Calculated properties

crystal & symmetry & system & functional & remark & result & experimental value \\
\hline
GeS2 & P42/nmc & at 3 GPa & PET-MAD-S 1.6+D3(BJ) (machine-learned potential) & - & cell volume per atom 20.5 Å3/atom & GeS2 (I-42d) at ambient pressure: volume 22.88 Å³/atom (diffraction) \\
Na$_{6}$CrS$_{4}$ & P6$_{3}$mc, No. 186 & without spin polarization & r2SCAN meta-GGA & - & energy referenced to the state obtained from a ferromagnetic (FM) initial guess 2211 meV per Cr atom & - \\
double perovskite barium yttrium niobate & - & under biaxial strain of +0.8% in the (001) plane & r2SCAN meta-GGA & - & total energy per atom referenced to zero strain 1.721 meV per atom; average in-plane normal stress (+ tensile, − compressive) 2.525 GPa & - \\
Rh$_{2}$Mg$_{2}$Sn & P-3m1, No. 164 & - & r2SCAN+SOC & - & electronic DOS in a window of about ±0.2 eV centered on the Fermi energy 0.424 states/eV per atom & - \\
Cu$_{3}$AgGa$_{2}$Al$_{2}$Te$_{8}$ & C2, No. 5 & - & r2SCAN meta-GGA & - & cell volume per atom 28.1 Å3/atom & - \\
Y$_{2}$CoNi$_{4}$Si$_{3}$ & P-4m2, No. 115 & - & DFT-LDA & - & electronic DOS in a window of about ±0.2 eV centered on the Fermi energy 0.862 states/eV per atom; electron spin polarization in an energy window around E$_{F}$ -21.10 %; maximum local spin moment 1.293 μB & - \\
neon (Ne) & Im-3m, No. 229 & under biaxial strain of +1% in the (001) plane & DFT-LDA & - & theoretical direct band gap 12.00 eV & unstrained Ne (fcc, Fm-3m): band gap 21.69 eV \\
C$_{2}$H$_{3}$AuClN & P2$_{1}$/m, No. 11 & under 0.5 GPa & r2SCAN0 & - & theoretical direct band gap 5.527 eV & - \\
CH$_{7}$Al$_{3}$O & P-1, No. 2 & - & rVV10 & without LO-TO splitting & highest Γ-point phonon frequency 2069 cm^-1 & - \\
titanium monosilicide (TiSi) & Cmmm, No. 65 & - & DFT-LDA & - & cell volume per atom 13.7 Å3/atom & - \\
CdInPS & R3m, No. 160 & - & B3LYP & - & theoretical direct band gap 1.645 eV & - \\
Mo$_{2}$Si$_{3}$ & P-4c2, No. 116 & - & SCAN+rVV10 & - & electronic DOS in a window of about ±0.4 eV centered on the Fermi energy 0.546 states/eV per atom & - \\
Mg$_{3}$Zn$_{2}$S$_{2}$Te$_{3}$ & Imm2, No. 44 & - & GGA-PBEsol & - & Debye temperature from elastic wave velocities 224.1 K & - \\
BaTi2AlO6 & Cm & +2% uniaxial strain along [001] & PBEsol+DMFT & - & largest paramagnetic-state d-shell local moment at long times 0.985 μB; largest instantaneous d-shell magnetic moment 1.380 μB & - \\
CaBi2S4 & R-3m & - & PET-MAD-S 1.6+D3(BJ) (machine-learned potential) & - & VRH shear modulus G 25.08 GPa; modulus of elasticity (Hill average) 62.09 GPa; elastic modulus C$_{11}$ 92.80 GPa; elastic modulus C$_{12}$ 23.10 GPa; elastic modulus C$_{13}$ 22.26 GPa; elastic modulus C$_{33}$ 49.64 GPa & - \\
Na2UBr6 & Fm-3m & - & PET-OMat-S (machine-learned potential) & - & E$_{f}$ -1.47 eV atom⁻¹ & - \\